First-principles data

| compound | symmetry | system | expt. | method | remark | result |
|---|---|---|---|---|---|---|
| BaMgCu | P4/nmm, #129 | +1% biaxial strain in the (001) plane | - | DFT (r2SCAN) | - | cell parameter a 4.398 Å; cell parameter along the c axis 9.418 Å; crystal density 4.106 g/cc; mean NN distance 2.960 Å; min. Mg–1NN distance 2.738 Å; maximum distance from Mg to its first-shell neighbors 3.110 Å |
| PtO | P4_2/m, #84 | - | - | SCAN | - | electronic density of states near the Fermi level (within about 0.4 eV) 0.350 states/eV per atom |
| LuPd5Al4 | P4/mmm, #123 | - | - | LDA (VWN) | - | calculated band-gap energy 0.0 eV |
| RbK2Cu3P2 | R-3m, #166 | - | - | DFT (PBEsol) | without LO-TO splitting | top zone-centre optical mode 374 cm⁻¹ |
| Sc2CoRh3Sn2 | Fmmm | -1.5% uniaxial strain along [100] | - | PET-OMat-S (machine-learned potential) | - | cell volume per atom 16 Å³ per atom |
| CaN6 | Fddd | -2.4% biaxial strain in the (100) plane | - | DFT (r2SCAN) | doubtful | hole effective mass (harmonic mean over directions) 4.454 m_0 |
| KGaPbS4 | I-4, #82 | - | - | SevenNet-l3i5 (machine-learned potential) | - | cell volume per atom 32 Å³ per atom |
| KLiZnTe2 | I-4m2, #119 | - | - | DFT (r2SCAN) | - | formation energy per atom -1.0 eV atom⁻¹ |
| BaSrCa2Bi2O | I4mm, #107 | - | - | DFT (PBEsol) | - | hole effective mass (harmonic mean over directions) 0.161 m_0 |
| VMnPt4Al2 | P4mm, #99 | - | - | DFT (PBEsol) | - | cell volume per atom 14 Å³ per atom |
| Cu2GeSe3 | Fdd2 | at 2 GPa | - | DFT (PBEsol) | - | electronic density of states near the Fermi level (within about 0.4 eV) 0.158 states/eV per atom |
| Co4CuAl5 | P4/mmm | - | - | DFT (PBEsol) | - | electronic density of states near the Fermi level (within about 0.2 eV) 0.410 states/eV per atom; modulus of rigidity (Hill average) 109.5 GPa; polycrystalline Young's modulus (Hill) 272.6 GPa; elastic stiffness coefficient c11 295.6 GPa; elastic stiffness coefficient c12 121.8 GPa; elastic stiffness coefficient c13 128.0 GPa |
| LaCoC2 | P41 | - | - | DFT (PBEsol) | - | cell volume per atom 13 Å³ per atom |
| rocksalt ZnO | Fm-3m, #225 | - | ZnO (wurtzite, P63mc): band gap 3.4 eV (300 K) | GW (G₀W₀@HSE06) | - | calculated band-gap energy 3.0 eV |
| Al5B2P5As2 | Imm2 | - | - | DFT (r2SCAN) | - | formation energy per atom -0.4 eV atom⁻¹ |
| CuFeBr2I2 | P1 | +1% biaxial strain in the (001) plane | - | MACE-MPA-0 (machine-learned potential) | - | cell volume per atom 37 Å³ per atom |
| Fe3GaSn2 | P6/mmm, #191 | - | - | DFT (PBEsol) | not the ground state | wavenumber of the lowest-lying optical phonon at the Brillouin zone centre (negative if imaginary) 104.0 cm⁻¹ |
| PbGe3O8 | C2/m | on the lattice of SnGe3O8 | - | HSE06@PBE | - | calculated band-gap energy 2.6 eV |
| fluorite-type FeSi2 | - | - | FeSi2 (Cmce): formation enthalpy -18.6 kcal/mol (298 K) | OFR2 | - | formation energy per atom -0.2 eV atom⁻¹ |
| C7H5BrTe2 | P21 | - | - | rVV10 | - | calculated direct band gap 0.426 eV |
| NaMnBi | P4/nmm, #129 | - | - | PET-OMat-S (machine-learned potential) | - | cell volume per atom 30 Å³ per atom |
| Co4Cu | I4/m, #87 | - | - | DFT (r2SCAN) | - | magnetic moment per atom 1.5 Bohr magnetons per atom |
| MgNiC2O6 | R-3, #148 | - | - | DFT (LDA) | doubtful: it includes the strain energy of another functional's geometry | formation energy per atom -1.8 eV atom⁻¹ |
| InGeP | P3m1, #156 | +1.5% biaxial strain in the (0001) plane, other dimensions held | - | PBEsol+D3(BJ) | doubtful: the gap is so narrow that the bands may be crossed or inverted | calculated direct band gap 0.032 eV |
| PbZn3SSe3 | Pmm2 | +1% uniaxial strain along [010] | - | GLLB-SC | doubtful | hole effective mass (harmonic mean over directions) 0.759 m_0 |
| AlAsSiS | P3m1, #156 | +1% biaxial strain in the (0001) plane | - | HSE06+D3 | - | effective mass of electrons 0.56 m_0 |
| ErTl3 | Pm-3m | - | volume 25.32 Å³/atom (diffraction) | DFT (PBEsol) | not the ground state | cell volume per atom 26 Å³ per atom |
| CH4P2O | P-421m | at 3 GPa | - | vdW-DF3-opt1 | - | calculated direct band gap 1.888 eV |
| UCo4Ga | F-43m | - | - | PET-OMat-S (machine-learned potential) | without LO-TO splitting | top zone-centre optical mode 345 cm⁻¹ |
| Ca2NiAu3Ga4 | P-4m2, #115 | +3.6% biaxial strain in the (100) plane, other dimensions held | - | DFT (PBEsol) | - | electronic density of states near the Fermi level (within about 0.2 eV) 0.503 states/eV per atom; mean biaxial stress (tension positive) 6.017 GPa |
| Rb3RhO4 | I4/mmm, #139 | - | - | PBEsol+DMFT | doubtful: the differences between the cells may be largely numerical noise or rounding | long-time d-shell moment in the paramagnet (maximum over sites) 0.477 Bohr magnetons |
| LaPd5 | F-43m | - | - | r2SCAN+SOC | - | formation energy per atom -0.5 eV atom⁻¹ |